LaMoN3 (P4mm, No. 99) by PET-OMat-S (machine-learned potential) → energy of formation -0.99 eV/atom
2H-WSSe (P63mc) by r²SCAN (remark: doubtful: it includes the strain energy of another functional's geometry) → energy of formation -0.73 eV/atom
HfZr2MoN4 (Pmm2, No. 25) by r²SCAN → energy of formation -1.57 eV/atom
TiNbCN (P4/mmm, No. 123) by rev-vdW-DF2 → energy of formation -1.19 eV/atom
CuSe (Pmmn) by rVV10 (remark: doubtful: it includes the strain energy of another functional's geometry) → energy of formation 0.01 eV/atom; vs measured: CuSe (P63/mmc): formation enthalpy -33.5 kJ/mol, or -0.1736 eV/atom (powder, 298.15 K, EMF)
Cu2SnP2Cl2 (Fmm2, No. 42) by LDA (remark: doubtful: it includes the strain energy of another functional's geometry) → energy of formation -0.25 eV/atom
W2N (R-3m) by LAK (remark: doubtful: it includes the strain energy of another functional's geometry) → energy of formation -0.01 eV/atom; vs measured: W2N (Fm-3m): formation enthalpy -17 kcal/mol, or -0.246 eV/atom (298 K)
RbBiTe2 (P63/mmc, No. 194) by r²SCAN → energy of formation -0.73 eV/atom
GaAlN2 (P3m1) by PBE+D3 → energy of formation -1.00 eV/atom
IrPdGe (P63/mmc, No. 194) by MACE-MPA-0 (machine-learned potential) → energy of formation -0.09 eV/atom
InAlO3 (P63/mmc, No. 194) by PBE → energy of formation -2.23 eV/atom
In2GaAl3N6 (Cm, No. 8) by PBE → energy of formation -0.73 eV/atom
WN (P63/mmc) by PET-OMat-S (machine-learned potential) → energy of formation -0.28 eV/atom; vs measured: WN (δ, WC-type, P-6m2): formation enthalpy -24.5 kJ/mol (298 K)
colquiriite-type LiCaGaF6 by PBE → energy of formation -3.17 eV/atom
ordered In0.6Al0.2Ga0.2As (Cm, No. 8) by PBE+D4 (remark: doubtful: it includes the strain energy of another functional's geometry) → energy of formation -0.22 eV/atom
PtHg3Se3Te (P4/mmm, No. 123) by PET-MAD-S 1.6 (machine-learned potential) → energy of formation 0.01 eV/atom
Ga2AlSb3 (P63mc, No. 186) by PBE → energy of formation -0.15 eV/atom
ordered Hf0.25Zr0.75Se2 (I-42m, No. 121) by PBEsol → energy of formation -1.10 eV/atom
Co5AlSi2 (Pbam, No. 55) by PBE → energy of formation -0.41 eV/atom
PbCr3O4F6 (Fm-3m, No. 225) by PBE+U → energy of formation -2.16 eV/atom
Pr2CuS4 (I4/mmm, No. 139) by PET-OMat-S (machine-learned potential) → energy of formation -1.42 eV/atom
Ta2MoSi6 (I4/mmm, No. 139) by r²SCAN → energy of formation -0.39 eV/atom
Al6Se7 (P21/m) by PBEsol → energy of formation -0.65 eV/atom
TmMo2Fe10 (Immm, No. 71) by PBE → energy of formation -0.02 eV/atom
LuGa2AlS6 (R3, No. 146) by PET-MAD-S 1.6 (machine-learned potential) → energy of formation -1.17 eV/atom
Hf5C2N3 (R-3m) by PBE → energy of formation -1.49 eV/atom
TaW2ReS8 (Pmm2) by PBE+D3(BJ) → energy of formation -0.88 eV/atom
Sc2Ge2Te5 (P-3m1, No. 164), P-3m1 order with 14% unlike pairs by rev-vdW-DF2 → energy of formation -0.71 eV/atom
SiSn (Cm) by LDA (remark: doubtful: it includes the strain energy of another functional's geometry) → energy of formation 0.12 eV/atom
ordered ZnSe0.5Te0.5 (Pmn21, No. 31) by r²SCAN → energy of formation -0.68 eV/atom
AlB5Sb6 (P-6m2, No. 187) by PBE+D4 (remark: doubtful: it includes the strain energy of another functional's geometry) → energy of formation 0.99 eV/atom
Ca2CuO3 (dicalcium cuprate) (Immm, No. 71) by MACE-MPA-0 (machine-learned potential) → energy of formation -2.31 eV/atom